{"formula": "BiLiGe₂O₆", "sg": "P4/mmm, No. 123", "case": "at a pressure of 12 GPa", "xc": "DFT (PBE)", "remark": "without LO-TO splitting", "maximum zone-center phonon frequency (no LO-TO splitting) [1/cm]": 920}
{"formula": "Ti₈C₅", "sg": "R3̄m, No. 166", "xc": "PET-OMAD-S (machine-learned potential)", "volume [A^3/atom]": 12.1}
{"formula": "LiAgCoF4", "sg": "P2", "xc": "PBE+U", "net magnetization [Bohr magnetons per atom]": 0.21}
{"formula": "Ru₂Cl₅Br", "sg": "Amm2, No. 38", "case": "+3% equibiaxial strain in (001)", "xc": "PBE+D3(BJ)", "length of lattice vector a [angstrom]": 5.824, "cell parameter along the b axis [angstrom]": 10.85, "lattice parameter c [angstrom]": 6.103, "theoretical density [g/cm³]": 3.957, "⟨dNN⟩ [angstrom]": 2.381, "distance from bromine to the closest atom in its first coordination shell [angstrom]": 2.486}
{"formula": "Co3ZnF8", "sg": "P2/m", "case": "+1.5% uniaxial strain along [010]", "xc": "WC", "largest local spin magnetic moment μ_spin [μB]": 2.622}
{"formula": "calcium pyroniobate (Ca₂Nb₂O₇)", "sg": "Cmc2₁, No. 36", "xc": "SCAN", "theoretical energy gap [eV]": 3.40, "measured": "Ca2Nb2O7 (phase not stated): band gap 4.3 eV (powder)"}
{"formula": "SnTiBa₂O₆", "sg": "Fm3̄m, No. 225", "xc": "SCAN", "remark": "doubtful: it includes the strain energy of another functional's geometry", "formation energy from the elements [eV/atom]": -2.97}
{"formula": "GaAl₂InSe₆", "case": "two-dimensional structure, isotropic in-plane strain of +2.4%", "xc": "optB88-vdW", "remark": "doubtful", "IP [eV]": 6.16}
{"formula": "SnInAg₆", "sg": "P4/mmm, No. 123", "case": "-4.5% biaxial strain in (001), no Poisson relaxation", "xc": "MACE-MPA-0 (machine-learned potential)", "strain energy per atom [meV per atom]": 41.79, "⟨σ∥⟩ (tension positive) [GPa]": -8.991}
{"formula": "rock-salt barium telluride", "sg": "Fm3̄m, No. 225", "case": "uniaxial [001] strain of +2.4%", "xc": "DFT (LDA)", "volume [A^3/atom]": 41.4, "measured": "unstrained BaTe (Fm-3m): volume 42.62 Å³/atom (diffraction)"}
{"formula": "MoWS₆", "sg": "Amm2, No. 38", "xc": "rVV10", "theoretical density [g/cm³]": 4.272, "⟨dNN⟩ [angstrom]": 2.252, "length of lattice vector a [angstrom]": 4.651, "cell parameter along the b axis [angstrom]": 4.376, "lattice parameter c [angstrom]": 18.03, "mean first-shell distance ⟨R⟩ for the S site [angstrom]": 2.326}
{"formula": "SnZrPb₂O₆", "sg": "P4/mmm, No. 123", "xc": "PW91", "conduction-band effective mass [m_0]": 0.29}
{"formula": "Zn₂NBr", "case": "two-dimensional structure, isotropic in-plane strain of -1%", "xc": "DFT (LDA)", "conduction band minimum below the vacuum level [eV]": 3.03}
{"formula": "MoTaV₂P₄", "sg": "P6̄m2, No. 187", "case": "-2% equibiaxial strain in (0001)", "xc": "DFT (PBE)", "volume [A^3/atom]": 14.0}
{"formula": "Ge₃Si₃N₈", "sg": "Pm, No. 6", "case": "-1.5% equibiaxial strain in (100)", "xc": "SevenNet-l3i5 (machine-learned potential)", "strain energy per atom [meV per atom]": 5.921, "⟨σ∥⟩ (tension positive) [GPa]": -5.498}
{"formula": "silver indium telluride (AgInTe₂)", "sg": "R3m, No. 160", "case": "+0.8% equibiaxial strain in (112̄0)", "xc": "DFT (PBE)", "volume [A^3/atom]": 35.6, "measured": "unstrained AgInTe2 (I-42d): volume 33.02 Å³/atom (diffraction)"}